compound, symmetry, case, theory, remark, result, lab value
WSnLi₂O₆, #146, "Cd dopant on a Li site (site 1 of 2), 1 of 8 replaced", DFT-r2SCAN, -, ΔE_sub 3.64 eV, -
SnGeO₄, #113, "(001) facet, 6.1 Å thick film", AM05, -, EA 6.42 eV, -
Cu3Au-type Ir₃Ta, -, "neutral C in an interstitial position, supercell size: 32 atoms, chemical potential limit: Ir-rich", revTPSS, doubtful: it includes the strain energy of another functional's geometry, ΔEf 1.99 eV, -
In₂BPSb₂, #156, "(112̄0) facet, 8.4 Å thick film", DFT-PBE, -, surface energy σ 0.26 J/m², -
niobium diarsenide, #12, "(100) facet, 12.1 Å thick film", DFT (LDA), -, mean nearest-neighbour distance 2.591 Å; distance between the top and bottom atomic planes of the slab 10.40 Å; shortest interatomic distance d_min 2.513 Å, -
TiSiC2, R3m, "Hf substituting for Ti, under -1% of biaxial strain in the (0001) plane (on the ordered crystal's own axes), 1 in 16", DFT-PBE, doubtful: it includes the strain energy of another functional's geometry, ΔE_sub 0.34 eV, -
thallium arsenic selenide, #160, -, DFT-r2SCAN, -, V/N 30.1 Å³/atom, volume 28.50 Å³/atom (diffraction)
AgAu₃Pd₂, #12, "(100) facet, 6.9 Å thick film", DFT-PBEsol, -, surface energy σ 1.21 J/m², -
YSc3In2N6, C2/m, -, DFT-PBEsol, -, average distance from N to its 6 nearest neighbors 2.301 Å, -
tetrapalladium sulfide, #114, "(100) facet, 5.1 Å thick film", DFT-r2SCAN, -, E_vac − EF 5.10 eV, -
CuNa₂F₄, #14, -, DFT-HSE06, doubtful, calculated largest Eg near the Fermi energy 5.015 eV, -
ZnCd₂MgS₂O₂, #38, -, DFT-PBEsol, -, formation energy from the elements -1.18 eV per atom, -
cadmium tin phosphide chalcopyrite, -, "(110) facet, 4.2 Å thick film", HSE06@PBE, -, calculated E_gap 2.03 eV, bulk CdSnP2 (I-42d): band gap 1.17 eV
PNbS₄, #82, -, SevenNet-l3i5 (machine-learned potential), -, V/N 27.9 Å³/atom, -
Sn3PbO4, -, "neutral Sn vacancy (site 2 of 2) in a sheet, 32-atom cell, from the pure elements", r2SCAN+rVV10, doubtful: it includes the strain energy of another functional's geometry, ΔEf 3.08 eV, -
Bi₅SbTe₉, #8, "atomically thin sheet, 1L", r2SCAN+D3(BJ), -, EA 4.29 eV, -